DFT results

Formula	Symmetry	Case	Functional	Remark	Result	experimental value
As3B4Sb	No. 8	-	AM05	-	atomic volume 15 Å^3/atom	-
rammelsbergite (nickel diarsenide)	-	-	DFT (PBEsol)	-	atomic volume 16 Å^3/atom	volume = 16.29 Å³/atom (diffraction)
ClNV	No. 65	under 6 GPa pressure	HSEsol	-	magnetic moment 0.2 μB per atom	-
NiAl	R-3m	started as CuPt type	MEAM (force field)	-	atomic volume 13 Å^3/atom	NiAl (Pm-3m): volume = 11.96 Å³/atom (diffraction)
CoNiPt	No. 107	-	DFT (PBEsol)	-	density of states N(E) averaged over approximately EF ± 0.2 eV 1.145 states/eV per atom; Fermi velocity averaged over the Fermi surface 3.083 10⁵ m/s; degree of spin polarisation around EF -67.31 %; maximum spin magnetic moment on a single atom 1.955 μ_B	-
Co3Ge4Ni	No. 146	+0.8% equibiaxial strain in (0001)	BLYP	doubtful: the k-mesh, or the interpolation on it, may be too coarse	density of states N(E) averaged over approximately EF ± 0.2 eV 0.474 states/eV per atom	-
trigonal LN	-	-	DFT (PBE)	-	calculated energy gap 3.5 eV	band gap = 4.19 eV (ultraviolet reflectivity)
ordered W0.5Mo0.5Ni	No. 25	(100) biaxial strain, ε∥ = +1.6%, ε⊥ = 0	DFT-LDA	-	density of states N(E) averaged over approximately EF ± 0.2 eV 0.866 states/eV per atom	-
O4TiV	No. 15	-	DFT-LDA	doubtful: it includes the strain energy of another functional's geometry	relative energy E_rel (reference: Pmn21 ordering) 1.843 meV atom⁻¹	-
WSiO4	F-43m	at 1.5 GPa	SCAN	-	calculated energy gap 0.0 eV	-
Cd5S3Se2	R3m	at 2 GPa	DFT (PBEsol)	-	orientationally averaged effective hole mass (harmonic average) 0.222 m_e	-
HgMg2Pt	No. 194	-	PET-OMAD-S (machine-learned potential)	without LO-TO splitting	highest-frequency Γ mode without LO–TO splitting 330 cm⁻¹	-
IKO6Pb2	No. 225	-	r2SCAN meta-GGA	-	me* 0.41 m_e	-
InMn2Ni4Sb	No. 166	+1% equibiaxial strain in (0001)	DFT (PBE)	-	density of states N(E) averaged over approximately EF ± 0.2 eV 0.643 states/eV per atom; degree of spin polarisation around EF -27.43 %; maximum spin magnetic moment on a single atom 3.628 μ_B; strain energy 2.122 meV atom⁻¹; average in-plane stress (tensile positive) 2.578 GPa	-
InMn3PTi3	No. 38	-	DFT (PBEsol)	-	atomic volume 14 Å^3/atom	-
AgGaY2	No. 123	under 6 GPa pressure	DFT (PBEsol)	-	atomic volume 21 Å^3/atom	-
GeSi2	No. 156	-	GFN1-xTB (tight binding)	-	atomic volume 23 Å^3/atom	-
spinel cadmium indate	No. 227	+2.25% equibiaxial strain in (110)	PET-OMat-S (machine-learned potential)	-	strain energy 9.088 meV atom⁻¹; average in-plane stress (tensile positive) 4.441 GPa	-
Al4CoNiPt2	No. 38	-	r2SCAN meta-GGA	-	atomic volume 13 Å^3/atom	-
HfRu2MoO8	P2/m	-	DFT (PBEsol)	-	density of states N(E) averaged over approximately EF ± 0.4 eV 0.716 states/eV per atom	-
BeHg3Te6Zn2	No. 8	-	PET-MAD-S 1.6+D3(BJ) (machine-learned potential)	-	formation energy from the elements -0.3 eV atom⁻¹	-
Ge3MoSi3W2	No. 8	+0.75% equibiaxial strain in (001)	DFT (PBE)	-	density of states N(E) averaged over approximately EF ± 0.2 eV 0.156 states/eV per atom; strain energy 2.149 meV atom⁻¹; average in-plane stress (tensile positive) 3.260 GPa	-
As3BGa2	No. 156	under 1.5 GPa pressure	DFT (PBE)	-	atomic volume 20 Å^3/atom	-
AlN2Nb	No. 166	-	MACE-MPA-0 (machine-learned potential)	-	formation energy from the elements -1.0 eV atom⁻¹	-
Ba2O6TiZr	No. 107	in the Pb2ZrTiO6 lattice	DFT (PBE)	-	static dielectric constant κ 44	-
AlGaPSb	No. 25	-	TPSS	-	me* 0.15 m_e	-
Ge4NiPd2Pt	No. 6	-	r2SCAN meta-GGA	-	atomic volume 16 Å^3/atom	-
K2NbO6Ta	No. 225	under 5 GPa pressure	DFT-LDA	-	lowest q = 0 optical phonon frequency ν_opt (minus sign if imaginary) 72.45 cm⁻¹; average high-frequency dielectric constant 5.895; long-wavelength refractive index n∞ averaged over polarisation directions 2.428; signed birefringence (nε − nω) 0.000	KTa0.5Nb0.5O3 (alloy): refractive index = 2.275 (film, at 488 nm)
S5SiW	No. 107	-	DFT (PBE)	doubtful: it includes the strain energy of another functional's geometry	formation energy from the elements 0.1 eV atom⁻¹	-
rock-salt BaTe	Fm-3m	+2.4% uniaxial strain along [001]	MACE-MPA-0 (machine-learned potential)	-	atomic volume 45 Å^3/atom	unstrained BaTe (Fm-3m): volume = 42.62 Å³/atom (diffraction)
BiGaSe2Te	-	sheet, on the lattice of BiSbSe2Te	DFT (PBEsol)	-	work function 5.8 eV	-
cubic rubidium hexabromostannate	-	-0.5% equibiaxial strain in (110)	GLLB-SC	doubtful	orientationally averaged effective hole mass (harmonic average) 1.492 m_e	-